How well do first-principles methods describe rhombohedral SbI3?

Highest zone-center phonon (calculated without LO-TO splitting): calculated: r²SCAN+rVV10 166 cm⁻¹; PBE+D3(BJ) 165 cm⁻¹ | expt.: 177 cm⁻¹ (powder, Au mode, dispersed in Nujol, infrared absorption)
Density: calculated: rev-vdW-DF2 5.07 g/cm³; PBE+D3(BJ) 5.169 g/cm³; r²SCAN+D3 5 g/cm³; r²SCAN+D3(BJ) 5.01 g/cm³; r²SCAN+rVV10 5.07 g/cm³; r²SCAN+D4 4.94 g/cm³ | expt.: 4.9 g/cm³ (298 K); 4.85 g/cm³ (299 K); 4.92 g/cm³ (rhombohedral, 298 K)
Band gap: calculated: HSE06+D3 2.56 eV; TASK 2.63 eV; r²SCANh 2.91 eV; vdW-DF2 1.92 eV; QSGW with the vertex, on the r²SCAN+rVV10 structure 3.07 eV; GW (G0W0@PBEsol) 2.71 eV; PBEsol-1/2, on the r²SCAN+rVV10 structure 2.80 eV; DFT-HSE06 2.61 eV; r²SCAN+D3 2.29 eV; GW (G0W0@PBE) 2.74 eV; evGW0, on the r²SCAN+rVV10 structure 3.12 eV; PBE0 3.74 eV; DFT-r2SCAN 2.29 eV; DFT-PBE 2.14 eV | expt.: 2.2 eV; 2.1 eV (single crystal, 295 K, optical absorption)
Electronic dielectric constant: calculated: an independent-particle absorption spectrum (r²SCAN, shifted to HSE06's gap), by independent particles 7.96; DFT-r2SCAN 6.72; r²SCAN and r²SCAN+rVV10 6.79; r²SCAN+rVV10 shifted to the HSE06 gap 7.83; r²SCAN shifted to the HSE06 gap + SOC 8.05; PBE+D3(BJ) 7.581; DFT-HSE06 6.62 | expt.: 5.3 (in the basal plane); 4.4 (along c)
Formation energy: calculated: DFT-HSE06 -0.38 eV/atom; RPA, on the r²SCAN+rVV10 structure -0.33 eV/atom; PET-MAD (a learned potential that was trained on r²SCAN), at its own relaxed structure and not DFT's -0.387 eV/atom; PBE+D3 -0.658 eV/atom; DFT-r2SCAN -0.391 eV/atom; PBE0 -0.386 eV/atom; rev-vdW-DF2 -0.33 eV/atom; DFT (LDA) -0.316 eV/atom; r²SCAN+D3(BJ) -0.649 eV/atom; HSE06, corrected for spin-orbit coupling -0.366 eV/atom; rVV10 -0.327 eV/atom; DFT-PBEsol -0.335 eV/atom; vdW-DF-cx -0.323 eV/atom; BEEF-vdW -0.365 eV/atom | expt.: -23 kcal/mol, or -0.249 eV/atom (formation enthalpy, BiI3 type, 298 K); -100.4 kJ/mol, or -0.2601 eV/atom (formation enthalpy, hexagonal, 298 K); -100.5 kJ/mol, or -0.2604 eV/atom (formation enthalpy, 298 K); -95.4 kJ/mol, or -0.24718 eV/atom (formation enthalpy, 298 K)
Cohesive energy: calculated: diffusion Monte Carlo, on the r²SCAN+rVV10 structure 1.96 eV/atom; AFQMC, on the r²SCAN+rVV10 structure 2.13 eV/atom; r²SCAN+rVV10 2.16 eV/atom; DFT-r2SCAN 1.95 eV/atom; RPA, on the r²SCAN+rVV10 structure 1.9 eV/atom; diffusion Monte Carlo on cohesion (with LDA's fixed nodes) 1.96 eV/atom; the RPA on formation and cohesion (on r²SCAN's orbitals) 1.9 eV/atom | expt.: 1.73 eV per atom (heats of formation)
Static dielectric constant: calculated: r²SCAN+rVV10 16.7; PBE+D3(BJ) 16.1; r²SCAN and r²SCAN+rVV10 16.7 | expt.: 9.1 (at 375 MHz)
Lattice constant c: calculated: DFT-PBE 23.18 Å; DFT-HSE06 22.57 Å; SCAN 21.25 Å; r²SCAN0 21.85 Å; DFT-r2SCAN 21.49 Å; r²SCAN+D3(BJ) 20.81 Å; PBE0 22.74 Å; optB88-vdW 20.71 Å; BEEF-vdW 22.39 Å; HSE06+D3 20.18 Å; r²SCAN+rVV10 20.7 Å; DFT (LDA) 19.88 Å; DFT-PBEsol 20.66 Å; optB86b-vdW 20.6 Å | expt.: 20.93 Å (trigonal (red), AsI3 type, 298 K, X-ray powder diffraction); 20.966 Å (rhombohedral, 300 K, hexagonal setting, synchrotron powder XRD); 20.9 Å (BiI3 type); 20.89 Å (BiI3 type)
Volume: calculated: PET-MAD (a learned potential that was trained on r²SCAN), at its own relaxed structure and not DFT's 43.1 Å³/atom; OFR2 41.27 Å³/atom; HSE06+D3 38.67 Å³/atom; PBE0 50.36 Å³/atom; rev-vdW-DF2 41.12 Å³/atom; rVV10 41.78 Å³/atom; HSEsol 41.68 Å³/atom; DFT-r2SCAN 44.35 Å³/atom; optB88-vdW 41.79 Å³/atom; DFT (LDA) 38.92 Å³/atom; DFT-PBE 49.27 Å³/atom; SCAN 43.36 Å³/atom; DFT-HSE06 49.26 Å³/atom; DFT-PBEsol 41.09 Å³/atom | expt.: 42.20 Å³/atom (diffraction)
Lattice constant a: calculated: DFT-HSE06 7.777 Å; DFT (LDA) 7.283 Å; PBE+D3 7.393 Å; DFT-r2SCAN 7.563 Å; r²SCANh 7.618 Å; r²SCAN+D3 7.452 Å; r²SCAN0 7.726 Å; DFT-PBE 7.674 Å; SCAN 7.52 Å; PBE0 7.833 Å; optB88-vdW 7.479 Å; vdW-DF2 7.788 Å; OFR2 7.417 Å; DFT-PBEsol 7.425 Å | expt.: 7.466 Å (BiI3 type); 7.505 Å (rhombohedral, 300 K, hexagonal setting, synchrotron powder XRD); 7.48 Å (BiI3 type); 7.485 Å (trigonal (red), AsI3 type, 298 K, X-ray powder diffraction)